| Formula | Symmetry | Case | Functional | Remark | Result | measured |
|---|---|---|---|---|---|---|
| hexagonal YSeF | P-6m2 | - | DFT (LDA) | - | average volume per atom 17 Å³ per atom | YSeF (Pnma): volume 21.28 Å³/atom (diffraction) |
| cubic NaCdP | F-43m | - | DFT-PBEsol | without LO-TO splitting | ω_max(Γ) 256 cm-1 | - |
| trigonal Fe2Si | P-3m1 | - | DFT-r2SCAN | doubtful | magnetization M 0.7 μ_B/atom | - |
| CdTe | - | applied [110]–[001] shear of +1.5% | bond-order (force field) | - | E(ε) − E(0) 0.473 meV per atom; shear stress 0.296 GPa | - |
| orthorhombic SrNiPtZn2 | Cmcm | - | MACE-MPA-0 (machine-learned potential) | - | enthalpy of formation -0.4 eV atom⁻¹ | - |
| L12 Ni3Ge | - | uniaxially strained by +0.8% along [111] | DFT-r2SCAN | - | average volume per atom 11 Å³ per atom | - |
| Sr2SeBr2 | C2/m | - | optB88-vdW | - | average volume per atom 34 Å³ per atom | - |
| orthorhombic GaAl2N3 | Imm2 | biaxially strained by +2% in the (001) plane | DFT-PBEsol | without LO-TO splitting | ω_max(Γ) 699 cm-1 | - |
| ZrMnZn4 | F-43m | - | DFT-HSE06 | - | enthalpy of formation -0.1 eV atom⁻¹ | - |
| cubic AgAu4Sn | F-43m | - | TM | - | enthalpy of formation 0.0 eV atom⁻¹ | - |
| monoclinic Ag2CdSiSSe3 | Cm | - | DFT-PBEsol | - | electron effective mass m* 0.09 m0 | - |
| cubic La2AgSi | Fm-3m | - | DFT-r2SCAN | - | density of states within about 0.2 eV of the Fermi energy 0.927 states/eV per atom; average Fermi velocity 2.525 10⁵ m/s; polarization-averaged intraband plasma energy 2.889 eV; product of resistivity and electron mean free path, averaged over directions 21.20 10⁻¹⁶ Ω m² | - |
| cubic PtPN | P213 | - | DFT-PBEsol | - | bulk elastic modulus 241 GPa | - |
| YCu3Ge | P4mm | - | PET-MAD-S 1.6 (machine-learned potential) | - | enthalpy of formation -0.3 eV atom⁻¹ | - |
| orthorhombic K2CuBi | Cmcm | - | DFT-PBEsol | - | hole effective mass (harmonic mean over directions) 1.210 m0; G_VRH 7.86 GPa; polycrystalline Young's modulus (Hill) 20.50 GPa; ν_VRH 0.303; vL (polycrystal) 2.515 km s⁻¹ | - |
| monoclinic PbSi5 | C2/m | - | DFT-HSE06 | - | bulk elastic modulus 79 GPa | - |
| Gd3RbK2S6 | C2/m | - | DFT-HSE06 | - | bulk elastic modulus 44 GPa | - |
| CaBi2O4 | R-3m | - | r2SCAN+rVV10 | - | mass per unit volume 6.823 g/cm^3; average nearest-neighbor distance 2.141 Å; a-axis length 3.912 Å; lattice constant c 28.76 Å; average distance from the Ca site to its 6 nearest neighbors 2.457 Å | - |
| Hf2ZrVN4 | Pmmm | - | PBEsol+DMFT | - | largest long-lived d-shell local moment in the paramagnetic state 2.167 μB; maximum instantaneous local moment of a d shell 2.543 μB | - |
| Al4AsP3 | Amm2 | - | DFT (LDA) | doubtful: it includes the strain energy of another functional's geometry | enthalpy of formation -0.6 eV atom⁻¹ | - |
| tetragonal LiYTe2 | I41/amd | - | PET-OMat-S (machine-learned potential) | - | elastic stiffness c44 17.80 GPa; ν_VRH 0.231; vL (polycrystal) 3.563 km s⁻¹; transverse elastic wave velocity in the polycrystal 2.108 km s⁻¹; Debye temperature from elastic wave velocities 226.2 K | - |
| LaNi2PN | Cmcm | - | DFT-r2SCAN | - | a-axis length 3.639 Å; b-axis length 11.18 Å; lattice constant c 6.744 Å; mass per unit volume 7.294 g/cm^3; average nearest-neighbor distance 2.171 Å | - |
| monoclinic ordered Cd0.5Hg0.5S | C2 | biaxially strained by +2.4% in the (010) plane | DFT-r2SCAN | - | theoretical bandgap energy 1.1 eV | - |
| SrK2O2 | C2/m | - | MACE-MPA-0+D3(BJ) (machine-learned potential) | - | highest Gamma-point phonon wavenumber of the calculated cell 367.6 cm-1 | - |